Computed values

bromine (Br) (R-3m)
functional: DFT (LDA)
remark: without LO-TO splitting
highest zone-center phonon frequency: 258 cm-1
observed: Br (Cmce): highest zone-centre phonon = 301 cm⁻¹ (Raman spectroscopy)

Al2Pd (I4/mmm)
functional: DFT (PBEsol)
remark: without LO-TO splitting
highest zone-center phonon frequency: 403 cm-1

CdBeSe2 (Cm), -2.25% equibiaxial strain in (010)
functional: DFT (r2SCAN)
remark: without LO-TO splitting
highest zone-center phonon frequency: 523 cm-1

NiAgCu2 (I-4m2)
functional: hybrid DFT (HSE06)
remark: without LO-TO splitting
highest zone-center phonon frequency: 228 cm-1

Ba2RhPd (R3m), +2.25% uniaxial strain along [1-100], other dimensions held
functional: DFT (r2SCAN)
remark: without LO-TO splitting
highest zone-center phonon frequency: 196 cm-1

trirutile-type magnesium tantalate
functional: DFT (PBEsol)
remark: without LO-TO splitting
highest zone-center phonon frequency: 875 cm-1

Al2NP (R3m)
functional: SevenNet-l3i5 (machine-learned potential)
remark: without LO-TO splitting
highest zone-center phonon frequency: 594 cm-1

Cd2Ca3Sb4 (C2/m)
functional: DFT (PBEsol)
remark: without LO-TO splitting
highest zone-center phonon frequency: 191 cm-1

Ba2Sb2O7 (Imma), in the Sr2Sb2O7 lattice
functional: hybrid DFT (HSE06)
remark: without LO-TO splitting
highest zone-center phonon frequency: 840 cm-1

SrCa4CdS6 (C2/m), on the lattice of SrCa4CdSe6
functional: hybrid DFT (HSE06)
remark: without LO-TO splitting
highest zone-center phonon frequency: 235 cm-1

Sc3As2Se (Immm)
functional: DFT (r2SCAN)
remark: without LO-TO splitting
highest zone-center phonon frequency: 254 cm-1

Lu3CuO6 (P-1), +2% uniaxial strain along [100]
functional: DFT (r2SCAN)
remark: without LO-TO splitting
highest zone-center phonon frequency: 645 cm-1

CdIn4P4S (R3m)
functional: DFT (r2SCAN)
remark: without LO-TO splitting
highest zone-center phonon frequency: 331 cm-1

InZnBa2 (P4/mmm)
functional: PET-OMat-S (machine-learned potential)
remark: without LO-TO splitting
highest zone-center phonon frequency: 93 cm-1

CdHg3Se4 (R3m)
functional: DFT (PBEsol)
remark: without LO-TO splitting
highest zone-center phonon frequency: 183 cm-1

GaInTe3 (Cmc2_1)
functional: PET-MAD-S 1.6+D3(BJ) (machine-learned potential)
remark: without LO-TO splitting
highest zone-center phonon frequency: 228 cm-1

MoKLiO4 (I-4), in the LiAgMoO4 lattice
functional: DFT (PBEsol)
remark: without LO-TO splitting
highest zone-center phonon frequency: 942 cm-1

SnLi2Rb2O4 (C2/m)
functional: MACE-MPA-0 (machine-learned potential)
remark: without LO-TO splitting
highest zone-center phonon frequency: 597 cm-1

MgHgCd2Te4 (Pmm2)
functional: HISS
remark: without LO-TO splitting
highest zone-center phonon frequency: 257 cm-1

ZnMgSeTe (Cc)
functional: DFT (r2SCAN)
remark: without LO-TO splitting
highest zone-center phonon frequency: 288 cm-1

In4AlPAs4 (Imm2), +2% uniaxial strain along [100]
functional: DFT (r2SCAN)
remark: without LO-TO splitting
highest zone-center phonon frequency: 346 cm-1

Ag2LiRbTe2 (P-3m1)
functional: MACE-MPA-0 (machine-learned potential)
remark: without LO-TO splitting
highest zone-center phonon frequency: 221 cm-1

V4AuCuC2 (P-6m2)
functional: DFT (PBEsol)
remark: without LO-TO splitting
highest zone-center phonon frequency: 737 cm-1

Cd4MgZnSe5Te (Cm), -2% biaxial strain in the (001) plane
functional: PET-OMat-S (machine-learned potential)
remark: without LO-TO splitting
highest zone-center phonon frequency: 292 cm-1